DFT results

Within DFT-PBEsol, CSi₃O₈ (Cmmm, orthorhombic) is found to have a density of 4.139 g/cm3, an average nearest-neighbour interatomic distance of 1.688 angstrom, an a-axis lattice constant of 5.879 angstrom, a cell parameter along the b axis of 5.910 angstrom, a cell length c of 5.179 angstrom and a ⟨d⟩ from the C site to its 6 NNs of 1.682 angstrom.
Sn₅PbBa₄O₁₅ (P4/mmm, tetragonal) (shear strain of +2.25% between the [100] and [001] directions) was studied in LAK, where its calculated band-gap energy equals 2.01 eV.
Within SevenNet-l3i5 (machine-learned potential), HfGeO₄ (P4̄m2, tetragonal) (remark: without LO-TO splitting) is found to have an ω_max(Γ) of 726 1/cm.
Mg2CdZnO4 (P3m1) (at 6 GPa) was studied in DFT (LDA), where its a-axis lattice constant equals 3.236 angstrom, its cell length c equals 10.55 angstrom, its density equals 5.040 g/cm3, its average nearest-neighbour interatomic distance equals 1.946 angstrom, its shortest bond length from Zn to its first coordination sphere equals 1.918 angstrom and its maximum distance from Zn to its first-shell neighbors equals 1.958 angstrom.
Within PET-OMat-S (machine-learned potential), VNiLiO₄ (Cmcm, orthorhombic) is found to have a mean atomic volume of 10.9 Å3/atom.
Bi₂Te₃ (R3̄m, rhombohedral) was studied in DFT (LDA), where its single-crystal elastic constant C33 equals 70.74 GPa, its single-crystal elastic constant C44 equals 46.08 GPa and its ν_VRH equals 0.264. Experiment gives it a C33 of 52 GPa (Brillouin scattering near the c axis) and a C44 of 25 GPa (Brillouin scattering near the c axis).
LaMnZn2 (P4/mmm) (-3% uniaxial strain along [100], other dimensions held) was studied in DFT-PBEsol, where its DOS near E_F (about ±0.2 eV) equals 0.756 states/eV per atom, its spin polarisation in the vicinity of the Fermi level equals -7.16 %, its highest spin moment of any atom equals 3.254 μB, its strain energy per atom equals 4.288 meV atom⁻¹ and its σ (uniaxial, tension positive) equals -2.571 GPa.
TiSiO₄ (Pmma, orthorhombic) (biaxially strained by +2.25% in the (001) plane, cell otherwise fixed) was studied in DFT-PBE (remark: doubtful), where its reciprocal of the direction-averaged inverse hole effective mass equals 1.373 m0.
Within DFT-PBE, Nb₅TaTiN₇ (I4mm, tetragonal) (shear strain of +1.2% between the [001] and [100] directions) is found to have a DOS near E_F (about ±0.4 eV) of 0.452 states/eV per atom, a strain energy per atom of 0.388 meV atom⁻¹ and a stress in shear of 0.999 GPa.
Within rigid-ion Morse (force field), ZrAl₂SrO₆ (P4/mmm, tetragonal) is found to have a frequency of the lowest Γ-point optical mode (negative values denote imaginary frequencies) of -139.5 1/cm.
Mn₂Ba₂Sb₂O (P6₃/mmc, hexagonal) was studied in PET-OMat-S (machine-learned potential), where its mean atomic volume equals 29.1 Å3/atom. Experimentally, it has a volume of 27.50 Å³/atom (diffraction).
Within HSEsol, ordered Ba₀.₅Sr₀.₅O (R3̄m, rhombohedral) (biaxially strained by -4.5% in the (0001) plane, cell otherwise fixed) is found to have a calculated minimum direct band gap of 3.749 eV.
ordered Sn₀.₁₂₅Si₀.₈₇₅ (P4̄3m, cubic) (under biaxial strain of +0.5% in the (001) plane) was studied in DFT-PBE, where its calculated minimum direct band gap equals 0.196 eV.
Within DFT-PBEsol, half-Heusler MnCoSb is found to have an elastic-constant Debye temperature T_D of 360.2 K.
PtRuFe₂ (P4/mmm, tetragonal) (2 GPa) was studied in DFT-PBEsol, where its a-axis lattice constant equals 3.063 angstrom, its cell length c equals 5.451 angstrom, its density equals 13.24 g/cm3, its average nearest-neighbour interatomic distance equals 2.544 angstrom and its ⟨d⟩ from the Fe site to its 14 NNs equals 2.727 angstrom.
Within DFT-PBEsol, B₃As₂Sb (P3m1, trigonal) (uniaxial strain ∥ [0001]: -2.4%) (remark: without LO-TO splitting) is found to have an ω_max(Γ) of 722 1/cm.